First-principles data

compound, symmetry, case, method, remark, result, experiment
Rh₄NiZnIn₂, No. 123, "substitutional tin on the indium site (Sn_In) (site 2 of 2), 12.5% Sn doping", r²SCAN, -, a 4.371 Å; length of lattice vector c 6.163 Å; mean distance between the dopant and its 8 nearest neighbours 2.639 Å; per-atom volume change ΔV/V_0 -0.006 %, -
Pd₂AuSe₃, No. 164, "neutral palladium self-interstitial (Pdᵢ), relative to the pure elements, supercell of 36 atoms", PET-OMAD-S (machine-learned potential), -, formation energy E_f -0.19 eV, -
In₂AlN₃, No. 186, "neutral aluminum antisite on the indium site (Al_In) (site 1 of 2), 48-atom host supercell", r²SCAN, -, average nearest-neighbor outward relaxation at the defect site -0.199 Å; maximum host-atom displacement 0.250 Å, -
GeSbTe₃, No. 148, -, r2SCAN-L, -, calculated E_g (direct) 0.410 eV, -
Na2HgSnSe4, I-4, "Ag substituting for Hg, 1 in 4", r2SCAN+D3(BJ), -, total spin magnetic moment of the cell 1 Bohr magnetons; largest atomic spin magnetic moment 0.202 Bohr magnetons, -
TiCoSi, No. 189, "substitutional silver on the titanium site (Ag_Ti), 1 out of 9", r²SCAN, "doubtful: the average over energy may be far from the value at the Fermi level itself, and can even change the other way", electronic DOS in a window of about ±0.4 eV centered on the Fermi energy 0.650 states/eV per atom, -
MgCd2ZnO4, Cm, -, MS-B86bl, doubtful: it includes the strain energy of another functional's geometry, formation energy per atom -1.36 eV/atom, -
Ta3Cr2Mn, Cmmm, -, r²SCAN, "doubtful: a missing or small moment may come from starting with too little spin, or none", formation energy per atom 0.03 eV/atom, -
Ga₂Al₅BAs₈, No. 42, "neutral missing gallium atom (v_Ga), 32-atom host supercell", r²SCAN, -, average nearest-neighbor outward relaxation at the defect site -0.175 Å; maximum host-atom displacement 0.228 Å, -
Sr₂Ca₆Ir, No. 225, "(111) surface, 19.5 Å slab", HSE06, doubtful, electronic DOS in a window of about ±0.2 eV centered on the Fermi energy 0.634 states/eV per atom, -
AlB2-type TaB₂, -, "(101̄1) surface, 4.1 Å slab", r²SCAN, -, electron work function 4.69 eV, TaB2 (P6/mmm): work function = 4.06 eV (extrapolated to 0 K from linear high-temperature dependence)
Nb₂AlC MAX phase, No. 194, "substitutional sulfur on the carbon site (S_C), 1 out of 8", SOGGA11, -, electronic DOS in a window of about ±0.4 eV centered on the Fermi energy 0.417 states/eV per atom, -
Fe₆Co₄PdNi, No. 10, "neutral palladium antisite on the cobalt site (Pd_Co) (site 1 of 2), 24-atom host supercell", HSE06, -, total spin magnetic moment of the cell 53.81 Bohr magnetons; largest atomic spin magnetic moment 3.359 Bohr magnetons, -
Ga2SeTe2, Cc, "(010) surface, 14.0 Å film", r²SCAN, -, calculated E_g (direct) 1.096 eV, "bulk Ga2SeTe2 (defect zincblende, vacancies without long-range order, F-43m): band gap = 1.27 eV (optical transmission and reflectance)"
CsCu₂Cl₂I, No. 11, "(100) surface, 7.1 Å slab", HSE12s, -, electron affinity (EA) 1.85 eV, -
La₃Pd₂Si₂N₃, No. 139, "(100) surface, 3.9 Å slab", HSE06, -, electronic DOS in a window of about ±0.2 eV centered on the Fermi energy 0.335 states/eV per atom, -
ordered Cd₀.₅Zn₀.₅O, No. 1, -, r²SCAN, -, a 3.373 Å; lattice constant b 5.877 Å; length of lattice vector c 5.966 Å; crystal density 6.240 g cm⁻³; ⟨d_NN⟩ 2.029 Å; mean Zn–neighbor distance (4 nearest neighbors) 1.984 Å, -
SmAu2Si2, I4/mmm, -, r²SCAN, -, formation energy per atom -0.63 eV/atom, -
HfTiSnSe2S4, Cm, -, HSE06+D3, -, crystal density 5.022 g cm⁻³; ⟨d_NN⟩ 2.489 Å; a 13.92 Å; lattice constant b 3.607 Å; length of lattice vector c 8.664 Å; conventional-cell β 106.3 deg, -
Mg₂CdZn₃S₆, No. 8, -, AM05, -, calculated width of the largest electronic gap close to E_F 2.356 eV; calculated energy gap between occupied and unoccupied states 2.356 eV, -
Li₅NBr₂, No. 71, "neutral bromine antisite on the nitrogen site (Br_N), relative to the pure elements, supercell of 40 atoms", PBEsol, -, formation energy E_f 1.70 eV, -
PbSnSSe, No. 166, "(101̄0) surface, 6.0 Å slab", HISS, -, electron affinity (EA) 4.02 eV, -
hexagonal InGaO3, P63/mmc, -, HSE06, -, calculated E_gap 3.31 eV, "InGaO3 (β-Ga2O3 type, C2/m): band gap = 3.3 eV (approximate)"
Mg₂AlNb₆C₃, No. 8, -, PET-OMAD-S (machine-learned potential), -, formation energy per atom -0.40 eV/atom, -
Zr2Ni2P3, P-1, "Al substituting for Ni (site 1 of 2), 1 in 8", r²SCAN, -, substitution energy E_sub 0.84 eV, -
AlSiP₃, No. 62, "(001) surface, 12.1 Å slab", PET-OMAD-S (machine-learned potential), -, surface energy per unit area 0.77 J/m2, -
Fe₁₃Si₂, No. 12, "(100) surface, 11.3 Å slab", HSE06, -, magnetic moment per atom 2.39 μB/atom, -
Ru3Ir2NiAl2, P4/mmm, -, SevenNet-0 (machine-learned potential), -, frequency of the lowest Γ-point optical mode (negative values denote imaginary frequencies) 52.42 1/cm, -
ordered Sr₀.₅Ca₀.₅Bi₃, No. 123, "neutral bismuth antisite on the calcium site (Bi_Ca), relative to the pure elements, supercell of 32 atoms", r²SCAN, -, formation energy E_f 3.25 eV, -
Ni3Sn-type Ni₃In, -, "substitutional platinum on the nickel site (Pt_Ni), 1 out of 18", r²SCAN, -, electronic DOS in a window of about ±0.4 eV centered on the Fermi energy 0.820 states/eV per atom; spin polarization around the Fermi energy -42.95 %; largest atomic spin magnetic moment 0.378 Bohr magnetons, -
Mg₄La₂PtAg, No. 38, "neutral missing magnesium atom (v_Mg) (next to 2 Ag, 5 La, 4 Mg and 1 Pt), 32-atom host supercell", EV93, -, electronic DOS in a window of about ±0.4 eV centered on the Fermi energy 0.642 states/eV per atom, -
FeCoNi₃, No. 63, "(001) surface, 6.9 Å slab", BEEF-vdW, -, electronic DOS in a window of about ±0.2 eV centered on the Fermi energy 1.049 states/eV per atom; spin polarization around the Fermi energy -68.08 %; largest atomic spin magnetic moment 2.985 Bohr magnetons, -